DFT results

* ZnCd2Hg3Te6 (P3m1): PBEsol incompressibility 43 GPa
* NbRu2Al (Fm-3m): LDA volume per atom 14.1 Å³/atom; vs observed: volume = 14.43 Å³/atom (diffraction)
* CaLaAuIn (F-43m): MACE-MPA-0 (machine-learned potential) enthalpy of formation -0.64 eV atom⁻¹
* Li2Ag2TiS4 (I-42m): LDA calculated energy gap 1.49 eV
* Co3Al2B2 (Cmmm): OFR2 D(E) averaged from about 0.2 eV below to about 0.2 eV above EF 0.642 states/eV per atom
* Ti4CN3 (P2/m): HSE06 enthalpy of formation -1.49 eV atom⁻¹
* Ta2NbPd (P4/mmm): PET-OMat-S (machine-learned potential) enthalpy of formation -0.12 eV atom⁻¹
* TiRhAg2 (I4/mmm), at 4.5 GPa: PET-OMat-S (machine-learned potential) (remark: without LO-TO splitting) ω_max(Γ) 233 cm⁻¹
* Ge3SiO8 (Cmmm): PET-OMAD-S (machine-learned potential) volume per atom 9.0 Å³/atom
* W2SnP (P4mm): SOGGA11 volume per atom 17.1 Å³/atom
* ScAlN2 (R-3m), [1-100]–[11-20] shear strain: +2.25%: PBEsol on HSE06 bands with spin–orbit coupling directionally averaged electron mobility at 300 K 520.2 cm2/V·s, directionally averaged hole mobility at 300 K 350.3 cm2/V·s
* silicon carbide (SiC) (Ama2): HSE06 calculated energy gap 0.00 eV; vs observed: SiC (α (hexagonal), P63mc): band gap = 3.0 eV
* FePt2Ni (P4/mmm), uniaxial [001] strain of -2.25%: r2SCAN a-axis lattice constant 3.886 angstrom, lattice parameter c 3.559 angstrom, theoretical density 15.59 g/cm3, mean nearest-neighbour (NN) spacing 2.635 angstrom, minimum distance from Ni to its nearest neighbors 2.635 angstrom, longest center-to-vertex distance in the Ni coordination polyhedron 2.748 angstrom; vs observed: unstrained FePt2Ni (ferronickelplatinum, P4/mmm): a = 3.871, c = 3.635 Å, density = 15.39 g/cm³ (calculated from X-ray cell)
* yttrium(III) telluride (Y2Te3) (Fddd): MACE-MPA-0 (machine-learned potential) frequency of the lowest Γ-point optical mode (negative values denote imaginary frequencies) 35.58 cm⁻¹
* rubidium hexafluorohafnate (Rb2HfF6) (P-3m1): r2SCAN enthalpy of formation -3.70 eV atom⁻¹
* rutile tin dioxide, biaxially strained by +3% in the (100) plane: mBJ calculated energy gap 2.69 eV; vs observed: unstrained SnO2 (P42/mnm): band gap = 3.6 eV (300 K, optical)
* titanium disilicide (TiSi2) (P21/m): HSE06 volume per atom 14.0 Å³/atom; vs observed: TiSi2 (Fddd): volume = 14.14 Å³/atom (diffraction)
* Sc3AgIn2 (P4/mmm): r2SCAN D(E) averaged from about 0.2 eV below to about 0.2 eV above EF 0.749 states/eV per atom, intraband plasma frequency ωp (isotropic average) 3.165 eV, Drude plasma frequency for light polarized in the basal plane 3.183 eV, ħω_p,c 3.131 eV, orientation-averaged ρλ product 18.23 10⁻¹⁶ Ω m², ρ0λ within the basal plane 18.54 10⁻¹⁶ Ω m²
* Nb3Rh (Pm-3n): r2SCAN enthalpy of formation -0.32 eV atom⁻¹
* TaMoRu3Co3 (P4mm): r2SCAN theoretical density 12.16 g/cm3, mean nearest-neighbour (NN) spacing 2.583 angstrom, a-axis lattice constant 3.731 angstrom, lattice parameter c 7.422 angstrom, ⟨dNN⟩ (Mo site, 12-fold coordination) 2.639 angstrom
* PdNiSn2 (P4/mmm): r2SCAN ρ0λ within the basal plane 10.17 10⁻¹⁶ Ω m², ρλ product along [001] 9.154 10⁻¹⁶ Ω m²
* TiGaSi (Cmcm), at p = 3 GPa: PBEsol D(E) averaged from about 0.2 eV below to about 0.2 eV above EF 0.500 states/eV per atom
* Ag2ZnPbTe4 (I-42m), at p = 2 GPa: r2SCAN frequency of the lowest Γ-point optical mode (negative values denote imaginary frequencies) 26.09 cm⁻¹
* In3AsSb2 (P63mc): PET-OMat-S (machine-learned potential) enthalpy of formation -0.13 eV atom⁻¹